Calculated properties

In the lab, GaNbO4 (C2) shows a volume of 12.59 Å³/atom (diffraction). SevenNet-l3i5 (machine-learned potential) predicts that GaNbO4 [Pnc2] has an atomic volume of 11.1 Å³ per atom.

r2SCAN+SOC predicts that LaIr2GeP [P4/nmm] has an atomic volume of 17.6 Å³ per atom.

Measurements on CoNaF3 (Pnma) find a volume of 11.83 Å³/atom (293 K, diffraction). DFT-HSE06 predicts that CoNaF3 [Cmcm] has an atomic volume of 11.6 Å³ per atom.

DFT-PBEsol gives chalcopyrite GaInSb2 an atomic volume of 31.4 Å³ per atom.